Computed values

## chalcopyrite silver aluminum disulfide (I-42d)
PBE0 results
calculated electronic band gap: 3.84 eV
experiment: band gap = 3.19 eV (the energy of the direct band-edge exciton, at 300 K, by thermoreflectance spectroscopy, on a single crystal)

## Nowotny–Juza LiCdP
vdW-DF-cx results
unit-cell edge length a: 6.072 Å
experiment: a = 6.087 Å (experimental value quoted from Pearson's Handbook)

## Cs2Ag2TiS4 (P42/mcm)
BLYP results
formation energy: -1.10 eV atom⁻¹

## alpha-nitrate of potash
HSE06+D3 results
calculated minimum vertical gap between the valence and conduction bands: 5.10 eV

## Ni2TiIn (Fm-3m)
BEEF-vdW results
volume per atom: 14.6 Å^3/atom

## rock salt barium monoxide (Fm-3m)
SCAN results
formation energy: -2.79 eV atom⁻¹
experiment: formation enthalpy = -553.5 kJ/mol (NaCl type, 298 K)

## GdVO4 (gadolinium orthovanadate) (I41/amd)
HSEsol results
spin moment at the Gd site: 6.88 μ_B

## ZrSnS3 (Pnma)
BEEF-vdW results
volume per atom: 25.9 Å^3/atom
experiment: volume = 23.63 Å³/atom (295 K, diffraction)

## orthorhombic perovskite silver niobium oxide (Pbcm)
GGA-PBEsol results
calculated electronic band gap: 1.58 eV
experiment: optical gap = 2.8 eV (roughly, at an unstated temperature, by optical absorption, on a polycrystal)

## orthorhombic silicon(IV) selenide (Ibam)
r²SCAN results
unit-cell edge length a: 6.247 Å
b lattice parameter: 9.992 Å
unit cell dimension c: 5.876 Å
experiment: a = 5.76, b = 6.03, c = 9.76 Å (diffraction, on the paper's own axes)

## ZnAl2O4 spinel (Fd-3m)
RPBE results
formation energy: -2.42 eV atom⁻¹
experiment: formation enthalpy = -2071.1 kJ/mol (cubic, 298 K)

## cubic perovskite calcium titanium oxide
r²SCAN+D4 results
unit-cell edge length a: 3.845 Å
experiment: a = 3.81 Å (perovskite (E2_1), indexed as cubic perovskite type)